Calculated properties

## CoNi4Al7 (P2/m), at 4 GPa
GGA-PBE results
cell length a: 4.800 Å
lattice parameter b: 4.118 Å
cell parameter along the c axis: 8.973 Å
calculated density: 4.674 g/cm³
average distance from each atom to its closest neighbor: 2.344 Å
average distance from the Ni site to its 10 nearest neighbors: 2.495 Å

## FeNiB2 (Imma)
revPBE results
net magnetic moment μ: 0.19 μ_B/atom

## Cu2Ga2S3Se (No. 5)
PET-OMAD-S+D3(BJ) (machine-learned potential) results
E_form: -0.60 eV per atom

## Cu2HfGeO6 (R3), at 4 GPa
GGA-PBEsol results
cell length a: 5.054 Å
cell parameter along the c axis: 13.86 Å
calculated density: 7.708 g/cm³
average distance from each atom to its closest neighbor: 1.941 Å
average distance from the Cu site to its 3 nearest neighbors: 2.015 Å

## WMoN2 (No. 25)
r²SCAN results
cell length a: 2.860 Å
lattice parameter b: 2.873 Å
cell parameter along the c axis: 4.964 Å
calculated density: 12.53 g/cm³
average distance from each atom to its closest neighbor: 2.171 Å
distance from nitrogen to the closest atom in its first coordination shell: 2.152 Å

## SrFeCO2 (No. 123)
GGA-PBEsol results
net magnetic moment μ: 0.34 μ_B/atom

## La2GaAl2As (Imm2)
PET-OMat-S (machine-learned potential) results
volume: 23.9 Å³ per atom

## Sc2AlBiO6 (R3), R3 order with 25% unlike pairs
HSE03 results
calculated energy gap: 3.62 eV

## zinc-blende gallium nitride (No. 216), +2.4% equibiaxial strain in (001), other strain components zero
HSE06@PBE results
calculated energy gap: 2.57 eV
measured: unstrained GaN (zincblende, F-43m): band gap = 3.23 eV (direct, modulated photoreflectance)

## KLiBr3 (No. 167)
LAK results
DOS within ~0.2 eV of EF: 1.095 states/eV per atom

## HfAg3C (No. 221)
r²SCAN results
E_form: 0.97 eV per atom

## Hf3V3Al6C10 (No. 164), (0001) biaxial strain, ε = -2.25%
r²SCAN results
DOS within ~0.4 eV of EF: 0.217 states/eV per atom

## GaAlP2 (P3m1)
PET-MAD-S 1.6 (machine-learned potential) results
volume: 20.4 Å³ per atom

## Sn5Ge3 (No. 8), Cm-ordered, unlike-pair fraction 50%
MACE-MPA-0 (machine-learned potential) results
E_form: 0.05 eV per atom

## Zn2AsBr (No. 156)
LDA results
polycrystalline shear modulus in the Voigt-Reuss-Hill approximation: 12.05 GPa
Young's modulus (Voigt–Reuss–Hill average): 32.96 GPa
elastic tensor component C11: 83.18 GPa
elastic tensor component C12: 59.80 GPa
elastic tensor component C13: 14.50 GPa
elastic tensor component C33: 56.27 GPa

## SnGe3Si2N8 (No. 6), (001) biaxial strain, ε = -0.5%
GGA-PBE results
maximum first-shell N–neighbour separation r_max: 2.025 Å
ε⊥ (normal to the (001) plane): 0.301 %

## HfZr3Se8 (Pmmm)
r²SCAN results
remark: doubtful: it includes the strain energy of another functional's geometry
E_form: -1.19 eV per atom

## YRu3SnSi (No. 187), +3.6% equibiaxial strain in (0001), other strain components zero
GGA-PBE results
net magnetic moment μ: 0.12 μ_B/atom

## SiGe5 (No. 119), at 3 GPa
LDA results
remark: without LO-TO splitting
highest Γ-point phonon frequency: 417 cm^-1

## Na4MgTe2Cl2 (No. 139)
GGA-PBE results
cell length a: 5.891 Å
cell parameter along the c axis: 13.70 Å
calculated density: 3.091 g/cm³
average distance from each atom to its closest neighbor: 2.796 Å
distance from chlorine to the closest atom in its first coordination shell: 2.595 Å
maximum first-shell Cl–neighbour separation r_max: 2.988 Å

## MoFe2Al (Fm-3m)
GGA-PBE results
remark: not the ground state
volume: 12.5 Å³ per atom

## Ca2ZrSnO6 (No. 123), at 10 GPa
GGA-PBE results
volume: 12.9 Å³ per atom

## manganese(II) sulfide (No. 166), (10-10) biaxial strain, ε = -1.5%
GGA-PBEsol results
net magnetic moment μ: 0.00 μ_B/atom

## HfSi2O6 (No. 5)
GLLB-SC results
calculated lowest direct band-gap energy E_dir: 9.321 eV

## o-hafnia (No. 29), -0.8% strain applied along the [010] axis
GGA-PBEsol results
frequency of the lowest Γ-point optical mode (negative values denote imaginary frequencies): 125.2 cm^-1
mean electronic dielectric constant ε∞: 5.075
static refractive index n(0) averaged over directions: 2.253
measured: unstrained HfO2 (phase not stated): electronic permittivity = 4 (from refractive index squared), refractive index = 1.95 (infrared)

## LiZn (No. 166)
PET-OMat-S (machine-learned potential) results
volume: 15.3 Å³ per atom
measured: LiZn (Fd-3m): volume = 15.14 Å³/atom (diffraction)

## TiW (No. 65), +3.6% uniaxial deformation along [001], cell otherwise fixed
r²SCAN results
DOS within ~0.2 eV of EF: 1.391 states/eV per atom
average band velocity magnitude at EF: 3.880 10⁵ m/s

## BaCaZr2O6 (No. 123)
HSE06@PBE results
calculated lowest direct band-gap energy E_dir: 5.465 eV

## tungsten mononitride (No. 186)
PET-MAD-S 1.6 (machine-learned potential) results
E_form: -0.16 eV per atom
measured: WN (δ, WC-type, P-6m2): formation enthalpy = -0.127 eV/atom (298 K)

## WMoCo6 (P-6m2), +1% uniaxial strain along [11-20]
GGA-PBE results
cell length a: 5.103 Å
cell parameter along the c axis: 4.079 Å
calculated density: 11.36 g/cm³
average distance from each atom to its closest neighbor: 2.497 Å
distance from cobalt to the closest atom in its first coordination shell: 2.476 Å
maximum first-shell Co–neighbour separation r_max: 2.659 Å

## Mg8S4Se3Te (No. 156)
MACE-MPA-0 (machine-learned potential) results
elastic tensor component C44: 13.79 GPa
polycrystalline Poisson's ratio ν (Hill average): 0.350
longitudinal sound velocity vl (polycrystalline): 5.096 km/s
polycrystalline shear wave velocity: 2.451 km/s
elastic Debye temperature θD: 276.9 K

## Ti2Ni2GeSi (P21/m)
r²SCAN results
cell length a: 6.184 Å
lattice parameter b: 3.679 Å
cell parameter along the c axis: 7.043 Å
calculated density: 6.504 g/cm³
average distance from each atom to its closest neighbor: 2.407 Å
∠(a, c) of the conventional cell: 90.52 deg